{"formula": "C4H14F5InN2", "sg": "Ibam, #72", "xc": "r²SCAN+rVV10", "volume [Å³ per atom]": 8.3, "experiment": "volume 8.58 Å³/atom (150 K, diffraction)"}
{"formula": "C13H11N3O2", "sg": "Cc, #9", "xc": "HSE06", "computed least direct gap [eV]": 2.19, "computed band gap with spin-orbit coupling [eV]": 2.19}